Calculated properties

monoclinic NaMgGa8 [C2/m]
functional: GGA-PBEsol
calculated VBM–CBM gap: 0.00 eV

monoclinic ordered Mg0.375Zn0.625S [Pm], +1% biaxial strain in the (100) plane
functional: HSE06@PBE
calculated VBM–CBM gap: 3.44 eV

antifluorite Mg2Pb, at 3 GPa
functional: PBE+SOC
calculated VBM–CBM gap: 0.00 eV

trigonal TaMoS2Te2 [P3m1]
functional: r2SCAN+D3(BJ)
calculated VBM–CBM gap: 0.00 eV

trigonal GeBi3InSe7 [P3m1]
functional: r²SCAN
calculated VBM–CBM gap: 0.82 eV

BePtS3 [Cmcm], at 4 GPa
functional: revPBE
calculated VBM–CBM gap: 0.00 eV

3R-MoS2
functional: HSE06@PBE
calculated VBM–CBM gap: 1.25 eV

GaAl3O6 [R3], +1.2% biaxial strain in the (0001) plane
functional: HSE06@PBE
calculated VBM–CBM gap: 6.01 eV
lab value: GaAl3O6 (alloy, R-3c): band gap 7.88 eV (film, XPS energy-loss onset)

orthorhombic Ge2SiN4 [Imma], -2% biaxial strain in the (001) plane
functional: HSE06@PBE
calculated VBM–CBM gap: 3.38 eV

trigonal Cu2InAlS4 [P-3m1]
functional: r2SCANh
calculated VBM–CBM gap: 2.14 eV

zinc-blende BP [F-43m]
functional: rev-vdW-DF2
calculated VBM–CBM gap: 1.28 eV
lab value: band gap 2.02 eV (zinc blende, single crystal, 298 K, indirect, photo-emf at Au contact)

rock-salt RbF [Fm-3m]
functional: B3LYP
calculated VBM–CBM gap: 7.68 eV
lab value: band gap 10.3 eV (rock salt, mostly low-temperature values)

orthorhombic MgGeSb2 [Pna2_1], -0.5% biaxial strain in the (001) plane
functional: GGA-PBE
calculated VBM–CBM gap: 0.40 eV

Ni3AgInBi [P3m1]
functional: GGA-PBE
calculated VBM–CBM gap: 0.00 eV

monoclinic Ag2Ni3Sn2 [C2/m]
functional: WC
calculated VBM–CBM gap: 0.00 eV

ScCu2InO4 [P-3m1]
functional: GW (G0W0@PBE)
calculated VBM–CBM gap: 1.59 eV

monoclinic Sn2Ge2SeTe3 [Pm], -2.25% uniaxial strain along [100], other dimensions held
functional: HSE06@PBE
remark: doubtful: the step to a band edge, which was taken from another method's bands, may not hold here
calculated VBM–CBM gap: 0.30 eV

tetragonal Ba3HfTi2O9 [P4/mmm], +6.75% shear strain between [100] and [001]
functional: r²SCAN
calculated VBM–CBM gap: 2.06 eV

monoclinic HgZn5Se6 [Pm], +2% biaxial strain in the (001) plane, other dimensions held
functional: HSE06@PBE
calculated VBM–CBM gap: 1.49 eV

Ti2RuCu [P21/m]
functional: r²SCAN
calculated VBM–CBM gap: 0.00 eV

rhombohedral HfAlC2 [R-3m]
functional: r²SCAN
calculated VBM–CBM gap: 0.00 eV

FeCoMnNi [Pmmm], -2% uniaxial strain along [100]
functional: GGA-PBE
calculated VBM–CBM gap: 0.00 eV

rhombohedral Bi3AlO6 [R3], -3% biaxial strain in the (0001) plane
functional: PBE0@PBE
calculated VBM–CBM gap: 4.19 eV

orthorhombic ZrSi2O6 [C222], on the lattice of GeSi2O6
functional: HSE06@PBE
calculated VBM–CBM gap: 6.23 eV